{"compound": "InGaSeTe", "space_group": "P3m1, No. 156", "method": "PBE+D3(BJ)", "theoretical gap between filled and empty levels [eV]": 0.000}
{"compound": "Hf2S3Se", "space_group": "Cm, No. 8", "method": "HSE06", "theoretical band gap [eV]": 1.41}
{"compound": "YNbO4", "space_group": "P2/c", "system": "(001) surface, 5.3 Å film", "method": "PBE", "remark": "doubtful: it includes the strain energy of another functional's geometry", "surface energy [J/m²]": 0.77}
{"compound": "wurtzite GaN", "space_group": "P63mc", "system": "neutral N interstitial, 36-atom cell, Ga-rich", "method": "PBE+D3(BJ)", "remark": "doubtful: it includes the strain energy of another functional's geometry", "formation energy [eV]": 6.45}
{"compound": "Hf3S5Te", "system": "Bi dopant on a Te site in a sheet, substitution level 1/4", "method": "HSE06", "ionization potential [eV]": 5.47}
{"compound": "(11-20) In2NSb surface", "space_group": "R3m, No. 160", "system": "7.8 Å slab", "method": "PBE", "density of states within about 0.2 eV of the Fermi level [states/eV per atom]": 0.154}
{"compound": "AgP2BiSe6", "space_group": "R-3", "system": "sheet, 2 layers", "experimental value": "AgP2BiSe6 (R-3): band gap 1.6 eV (an indirect gap, at 20 K, by optical transmission, on a thin flake)", "method": "HSE06@PBE", "theoretical band gap [eV]": 2.31}
{"compound": "MoRu", "space_group": "P-6m2", "system": "(11-20) surface, 4.1 Å film", "method": "PBEsol", "surface energy [J/m²]": 3.00}
{"compound": "(110) rock-salt rubidium hydride surface", "system": "8.4 Å slab", "method": "optB86b-vdW", "ionization potential [eV]": 3.30}
{"compound": "Ta4AsP3", "space_group": "C2", "method": "HSE06", "remark": "doubtful: it includes the strain energy of another functional's geometry", "energy of mixing from TaAs and TaP in the I41md structure [meV/atom]": 12.64}
{"compound": "Ba4HfZrSn2O12", "space_group": "I4/mmm, No. 139", "method": "SevenNet-0 (machine-learned potential)", "bulk modulus [GPa]": 147}
{"compound": "(11-20) GaInSb2 surface", "space_group": "P3m1, No. 156", "system": "4.4 Å slab", "method": "PBE", "ionization potential [eV]": 5.06}